First-principles data

Calculations on GaAgGeSeS3 (P1, No. 1) (constrained to the NaGaGeSeS3 lattice) with DFT-PBEsol yield a lowest zone-center optical phonon frequency (negative if imaginary) of 35.71 cm-1, an ε∞ (isotropic average) of 6.966 and a mean long-wavelength refractive index of 2.639.

With WC, we obtain for IrMnHf2 (Fm-3m, No. 225) a volume per atom of 16 Å^3/atom.

Calculations on CdBeGeS3O (P1, No. 1) ((010) plane strained biaxially by -2%) with DFT-PBEsol yield a volume per atom of 18 Å^3/atom.

Calculations on Mg2Sc3Cu (P4/mmm) with r²SCAN+SOC (remark: doubtful: it includes the strain energy of another functional's geometry) yield an enthalpy of formation of -0.1 eV per atom.

Calculations on GaInS2Se (Cm, No. 8) ((001) plane strained biaxially by +1.5%) with DFT (r2SCAN) yield a lowest zone-center optical phonon frequency (negative if imaginary) of 37.67 cm-1.

With r²SCAN+SOC, we obtain for Hg2BeSTe2 (P3m1, No. 156) (remark: doubtful: it includes the strain energy of another functional's geometry) an enthalpy of formation of -0.2 eV per atom.

With B1WC, we obtain for ZnMgSe2 (P3m1, No. 156) (uniaxial strain ε = -3% along [0001]) a calculated band gap Eg of 2.5 eV.

Calculations on LaAs2O4I (P4/mmm, No. 123) with DFT-PBEsol yield an enthalpy of formation of -1.7 eV per atom.

With DFT (r2SCAN), we obtain for SrAg2Si2 (I4/mmm) an enthalpy of formation of -0.3 eV per atom.

With hybrid DFT (HSE06), we obtain for cubic perovskite strontium metasilicate a lowest zone-center optical phonon frequency (negative if imaginary) of 250.3 cm-1.

With optB86b-vdW, we obtain for Ti4CN2 (I4/mmm, No. 139) (remark: doubtful: it includes the strain energy of another functional's geometry) an enthalpy of formation of -1.5 eV per atom.

Calculations on LaIn (Cmcm) with SG4 (remark: without LO-TO splitting) yield a highest Γ-point phonon frequency of 155 cm-1.

Calculations on ZnMnSi (I4/mmm, No. 139) with DFT-PBEsol (remark: doubtful: the cell is unstable against strain in DFT) yield an elastic tensor component C11 of 196.9 GPa, an elastic tensor component C12 of 150.2 GPa, an elastic tensor component C13 of 62.44 GPa, an elastic tensor component C33 of 206.5 GPa and an elastic tensor component C44 of -90.01 GPa.

Calculations on rock-salt HfC (Fm-3m) (+3% biaxial strain in the (111) plane) with WC yield a lowest zone-center optical phonon frequency (negative if imaginary) of 381.0 cm-1.

With SevenNet-l3i5 (machine-learned potential), we obtain for Ga3Y6Cd2Si (I4mm, No. 107) an enthalpy of formation of -0.5 eV per atom.

Calculations on MnCa2O3 (Immm, No. 71) with r²SCAN+rVV10 yield a volume per atom of 13 Å^3/atom.

Calculations on AlGaHgS3Se (P1, No. 1) ((010) plane strained biaxially by -3%) with DFT-PBEsol yield a static dielectric constant κ of 11.

Calculations on InAuBaGe2 (I-4m2, No. 119) with PET-OMat-S (machine-learned potential) yield a lowest zone-center optical phonon frequency (negative if imaginary) of -29.96 cm-1.

With DFT (LDA), we obtain for gallium monobromide (Cmcm, No. 63) a calculated band gap Eg of 0.4 eV.

With hybrid DFT (HSE06), we obtain for YTiNb2Ge2 (P4mm) an enthalpy of formation of -0.6 eV per atom.

With LAK, we obtain for zinc-blende cadmium monosulfide (uniaxial strain ε = +1% along [001]) a volume per atom of 27 Å^3/atom. Experimentally, unstrained CdS (F-43m) has a volume of 24.81 Å³/atom (diffraction).

With DFT (r2SCAN), we obtain for HgCu2Cl3I (P1, No. 1) a volume per atom of 27 Å^3/atom.

Calculations on PdHf2Sb3 (P-4m2, No. 115) with MACE-MPA-0 (machine-learned potential) (remark: without LO-TO splitting) yield a highest Γ-point phonon frequency of 152 cm-1.

With DFT-PBEsol, we obtain for CuAuF6 (R-3, No. 148) (+1.5% shear, axes [0001] and [11-20]) (remark: doubtful: the gap is so narrow that the bands may be crossed or inverted) a calculated band gap Eg of 0.1 eV.

Calculations on GeBi2Te4 (R-3m, No. 166) (uniaxial strain ε = -1% along [0001]) with hybrid DFT (HSE06) yield a calculated minimum direct energy gap of 0.981 eV. Experimentally, unstrained GeBi2Te4 (R-3m) has a band gap of 0.2 eV (0 K).

Calculations on MgAg2GeS2Se2 (Fmm2, No. 42) with DFT (r2SCAN) yield a volume per atom of 24 Å^3/atom.

Calculations on graphite (C) (P63/mmc) with DFT (LDA) yield a volume per atom of 9 Å^3/atom. Experiment gives C (P63/mmc) a volume of 8.82 Å³/atom (diffraction).

Calculations on InAl3Sb4 (I-42m) with PET-OMat-S+D3(BJ) (machine-learned potential) yield a volume per atom of 30 Å^3/atom.

With DFT-PBEsol, we obtain for irarsite (IrAsS) (P213, No. 198) a lowest zone-center optical phonon frequency (negative if imaginary) of 127.7 cm-1, an isotropic average of the lattice thermal conductivity tensor at 300 K of 39.22 W/(m·K) and an isotopically pure lattice thermal conductivity κ_pure at 300 K, averaged over x, y and z of 39.70 W/(m·K).

Calculations on AlIn3As2Sb2 (P3m1, No. 156) (uniaxial strain ε = +1% along [0001]) with DFT-PBEsol yield a volume per atom of 30 Å^3/atom.

With hybrid DFT (HSE06), we obtain for Cr2AlB (P63/mmc) (+1.6% uniaxial strain along [11-20]) a volume per atom of 11 Å^3/atom.

With hybrid DFT (HSE06), we obtain for Al2Nb2Zr (P4/mbm, No. 127) a calculated band gap Eg of 0.0 eV.